Q: What does vdW-DF3-opt2 give for tetragonal iron trigallide (space group P42/mnm, No. 136)?
A: The vL is 5.33 km s⁻¹, the speed of sound (shear) is 3.13 km s⁻¹ and the TD is 409 K.
In the lab, it shows a Debye temperature of 382 K (single crystal, calorimetric, T^3 term of heat capacity below 3 K).

Q: What does vdW-DF-cx give for BaSn5 (space group P6/mmm)?
A: The vL is 3.10 km s⁻¹, the speed of sound (shear) is 1.64 km s⁻¹ and the TD is 175 K.
Experimentally, it has a Debye temperature of 182 K (roughly, from the low-temperature heat capacity, on a single crystal).

Task: estimate the revPBE+D3 result for monoclinic Fe4Al13.
Answer: vL 7.90 km s⁻¹, speed of sound (shear) 4.65 km s⁻¹ and TD 640 K

Q: What does RPBE give for gamma-trisilicon tetranitride (space group Fd-3m, No. 227)?
A: The vL is 12.5 km s⁻¹, the speed of sound (shear) is 7.87 km s⁻¹ and the TD is 1247 K.
Experimentally, it has a longitudinal speed of sound of 12.55 km/s (cubic spinel (gamma), ceramic, Brillouin scattering) and a transverse speed of sound of 7.84 km/s (cubic spinel (gamma), ceramic, Brillouin scattering). Experimentally, Si3N4 (phase not stated) has a Debye temperature of 1150 K.

Task: estimate the rev-vdW-DF2 result for tetragonal barium manganese arsenide (space group I4/mmm, No. 139).
Answer: vL 3.97 km s⁻¹, speed of sound (shear) 2.31 km s⁻¹ and TD 273 K
Experiment gives BaMn2As2 (I4/mmm) a Debye temperature of 246 K (tetragonal ThCr2Si2-type, calorimetric, low-temperature heat capacity).

Task: estimate the PBE+U result for half-Heusler niobium iron antimonide.
Answer: vL 5.70 km s⁻¹, speed of sound (shear) 3.10 km s⁻¹ and TD 394 K
In experiments on NbFeSb (F-43m), the Debye temperature is 375 K (polycrystal, calorimetric, C/T vs T² fit below 11 K).

Task: estimate the LAK result for AlB2-type chromium diboride.
Answer: vL 10.2 km s⁻¹, speed of sound (shear) 6.50 km s⁻¹ and TD 1054 K
Experimentally, CrB2 (P6/mmm) has a Debye temperature of 690 K (calorimetric, low temperature, acoustic modes only convention, low-temperature heat capacity).

Task: estimate the r2SCAN+rVV10 result for hexagonal close-packed lutecium.
Answer: vL 3.13 km s⁻¹, speed of sound (shear) 1.92 km s⁻¹ and TD 206 K
In the lab, it shows a longitudinal speed of sound of 2.765 km/s (293 K), a transverse speed of sound of 1.574 km/s (293 K) and a Debye temperature of 166 K (hcp, calorimetric).

Q: What does GGA-PBEsol give for zinc-blende carborundum?
A: The vL is 12.1 km s⁻¹, the speed of sound (shear) is 7.61 km s⁻¹ and the TD is 1134 K.
Experimentally, it has a longitudinal speed of sound of 11.2 km/s (cubic) and a Debye temperature of 1200 K (3C, 300 K). Experimentally, SiC (P63mc) has a transverse speed of sound of 7.64 km/s (ceramic, pressureless sintered Enhanced Hexoloy, residual porosity, density 3.156 g/cm3, ultrasonic).

Task: estimate the GGA-PBE result for gamma′-trinickel aluminide.
Answer: vL 6.35 km s⁻¹, speed of sound (shear) 3.44 km s⁻¹ and TD 499 K
Experimentally, Ni3Al (Pm-3m) has a Debye temperature of 438 K (from elastic constants, Leibfried method).

Q: What does GGA-PBEsol give for cubic LiIn (space group Fd-3m, No. 227)?
A: The vL is 3.32 km s⁻¹, the speed of sound (shear) is 1.65 km s⁻¹ and the TD is 187 K.

Q: What does vdW-DF-cx give for orthorhombic calcium magnesium silicide (space group Pnma, No. 62)?
A: The vL is 6.91 km s⁻¹, the speed of sound (shear) is 4.31 km s⁻¹ and the TD is 500 K.

Task: estimate the revTPSS result for cubic SrF2 (space group Fm-3m).
Answer: vL 5.20 km s⁻¹, speed of sound (shear) 2.90 km s⁻¹ and TD 378 K
Experiment gives it a longitudinal speed of sound of 5.249 km/s (fluorite, 298 K, Hill average of single-crystal constants, ultrasonic pulse), a transverse speed of sound of 2.92 km/s (fluorite) and a Debye temperature of 374.7 K (fluorite, 298 K, from elastic constants, Hill average of single-crystal constants, ultrasonic pulse).

Q: What does GGA-PBEsol give for hexagonal Nd3Ni13B2 (space group P6/mmm, No. 191)?
A: The vL is 5.56 km s⁻¹, the speed of sound (shear) is 2.98 km s⁻¹ and the TD is 423 K.
In the lab, Nd3Ni13B2 (P6/mmm) shows a Debye temperature of 285.9 K (calorimetric).

Task: estimate the BEEF-vdW result for B4C (space group Cm).
Answer: vL 14.2 km s⁻¹, speed of sound (shear) 8.95 km s⁻¹ and TD 1507 K
In experiments on B4C (R-3m), the longitudinal speed of sound is 13.42 km/s (ceramic, density 2.52 g/cm3), the transverse speed of sound is 8.897 km/s (polycrystal, ultrasonic) and the Debye temperature is 1370 K (calorimetric).

Task: estimate the r2SCAN+D3 result for c-boron monophosphide.
Answer: vL 11.7 km s⁻¹, speed of sound (shear) 7.67 km s⁻¹ and TD 1104 K
Measurements on BP (F-43m) find a Debye temperature of 985 K.

Task: estimate the revTPSS result for α-hafnium metal.
Answer: vL 3.78 km s⁻¹, speed of sound (shear) 2.09 km s⁻¹ and TD 248 K
As measured, it has a longitudinal speed of sound of 3.86 km/s (ultrasonic), a transverse speed of sound of 2000 m/s (hcp) and a Debye temperature of 252 K (99.96% purity).

Q: What does OFR2 give for pyrite-type PtSb2 (space group Pa-3)?
A: The vL is 4.44 km s⁻¹, the speed of sound (shear) is 2.53 km s⁻¹ and the TD is 294 K.
Experiment gives it a Debye temperature of 325 K (single crystal, 300 K, calorimetric, approximate, n-type, n = 2.26e18 cm-3 at 77 K, heat capacity).

Q: What does BLYP give for rock-salt TiN (space group Fm-3m)?
A: The vL is 9.70 km s⁻¹, the speed of sound (shear) is 5.77 km s⁻¹ and the TD is 885 K.
Experiment gives it a longitudinal speed of sound of 9.4 km/s (Brillouin scattering), a transverse speed of sound of 5.72 km/s (Brillouin scattering) and a Debye temperature of 636 K (B1, calorimetric, computed per mole of metal atoms, not per mole of all atoms, low-temperature specific heat).

Task: estimate the PBE+D3 result for Os (space group P63/mmc).
Answer: vL 5.93 km s⁻¹, speed of sound (shear) 3.51 km s⁻¹ and TD 481 K
Experimentally, it has a longitudinal speed of sound of 5750 m/s (polycrystal, 293 K), a transverse speed of sound of 3340 m/s (hcp) and a Debye temperature of 500 K (low-temperature value).

Q: What does r²SCAN give for skutterudite iridium triantimonide?
A: The vL is 4.69 km s⁻¹.
Measurements on it find a longitudinal speed of sound of 4675 m/s, or 4.675 km/s (skutterudite, 298 K, ultrasonic).

Task: estimate the r2SCAN+D3 result for cubic AuIn2 (space group Fm-3m, No. 225).
Answer: vL 3.23 km s⁻¹, speed of sound (shear) 1.52 km s⁻¹ and TD 178 K
Experiment gives it a Debye temperature of 187 K (CaF2 type, calorimetric, extrapolated to 0 K).

Task: estimate the optB88-vdW result for gold.
Answer: vL 3.00 km s⁻¹, speed of sound (shear) 0.955 km s⁻¹ and TD 123 K
In experiments on it, the longitudinal speed of sound is 3200 m/s (298 K, approximate typical value), the transverse speed of sound is 1.2 km/s (polycrystal, 295 K) and the Debye temperature is 165 K (low-temperature value).

Task: estimate the vdW-DF2 result for Cr (space group Im-3m).
Answer: vL 6.71 km s⁻¹, speed of sound (shear) 3.99 km s⁻¹ and TD 562 K
In the lab, it shows a longitudinal speed of sound of 6.608 km/s (polycrystal, 293 K), a transverse speed of sound of 4 km/s (at 293 K) and a Debye temperature of 610 K.

Q: What does AM05 give for hexagonal SmPd2Al3 (space group P6/mmm, No. 191)?
A: The vL is 5.49 km s⁻¹, the speed of sound (shear) is 3.10 km s⁻¹ and the TD is 394 K.

Task: estimate the LAK result for fct iron platinum.
Answer: vL 4.47 km s⁻¹, speed of sound (shear) 2.33 km s⁻¹ and TD 316 K
As measured, FePt (L1_0, P4/mmm) has a Debye temperature of 340 K (correlated Debye model).

Task: estimate the revTPSS result for hcp Ru (space group P63/mmc).
Answer: vL 7.16 km s⁻¹, speed of sound (shear) 4.18 km s⁻¹ and TD 582 K
As measured, it has a longitudinal speed of sound of 6530 m/s, or 6.53 km/s (hcp, 293 K), a transverse speed of sound of 3740 m/s (hcp) and a Debye temperature of 600 K (hexagonal, approximate).

Q: What does DFT-LDA give for δ-tungsten monocarbide?
A: The vL is 7.19 km s⁻¹, the speed of sound (shear) is 4.35 km s⁻¹ and the TD is 659 K.
When WC (P-6m2) is measured, the longitudinal speed of sound is 7.04 km/s (ceramic, hot-pressed, 2.8 wt% W2C, about 1% porosity), the transverse speed of sound is 4.18 km/s (ultrasonic) and the Debye temperature is 493 K (calorimetric).

Q: What does OFR2 give for metallic rhodium?
A: The vL is 6.40 km s⁻¹, the speed of sound (shear) is 3.65 km s⁻¹ and the TD is 504 K.
In the lab, it shows a longitudinal speed of sound of 6 km/s (polycrystal), a transverse speed of sound of 3470 m/s and a Debye temperature of 500 K (fcc, calorimetric, low-temperature limit).

Q: What does revTPSS give for orthorhombic cerium tritelluride (space group Cmcm, No. 63)?
A: The vL is 3.04 km s⁻¹, the speed of sound (shear) is 1.80 km s⁻¹ and the TD is 180 K.

Task: estimate the optB86b-vdW result for rock-salt rubidium fluoride (space group Fm-3m, No. 225).
Answer: vL 3.56 km s⁻¹, speed of sound (shear) 1.95 km s⁻¹ and TD 224 K
As measured, it has a longitudinal speed of sound of 3.42 km/s (rock salt, polycrystal), a transverse speed of sound of 1.828 km/s (rock salt, 295 K, Hill average of single-crystal constants, ultrasonic pulse) and a Debye temperature of 212 K (NaCl structure, 298 K, from elastic constants, from room-temperature elastic constants).

Task: estimate the optB88-vdW result for BaIrO3 (space group Pm-3m).
Answer: vL 5.25 km s⁻¹, speed of sound (shear) 2.67 km s⁻¹ and TD 376 K
As measured, BaIrO3 (3C) has a Debye temperature of 335 K (calorimetric, low-temperature specific heat).